C3H3BrN2O3 (space group P2_1/m) was studied in r²SCAN+rVV10, where its volume per atom equals 11 Å3/atom. Within DFT-r2SCAN, Ru6Al (space group R-3) is found to have a volume per atom of 14 Å3/atom. Rb2PtBrCl2I (space group Amm2) was studied in DFT-PBEsol, where its volume per atom equals 35 Å3/atom. manganese gold cobalt germanide (MnAuCoGe) (space group F-43m) was studied in DFT-r2SCAN, where its volume per atom equals 15 Å3/atom. As measured, AgAlO2 (P63/mmc) has a volume of 11.09 Å³/atom (diffraction). 2H-AgAlO2 was studied in DFT (LDA), where its volume per atom equals 11 Å3/atom. Within rigid-ion Morse (force field), Al4ZrTi2O12 (space group R-3) (-1.5% uniaxial strain along [11-20]) is found to have a volume per atom of 10 Å3/atom. Within DFT-PBEsol, strontium silver germanide (SrAgGe3) (space group I4mm) is found to have a volume per atom of 21 Å3/atom. Within DFT-HSE06, Cu4Hg2SiGeS4Se4 (space group P1) (-1.6% (010) biaxial strain) is found to have a volume per atom of 21 Å3/atom.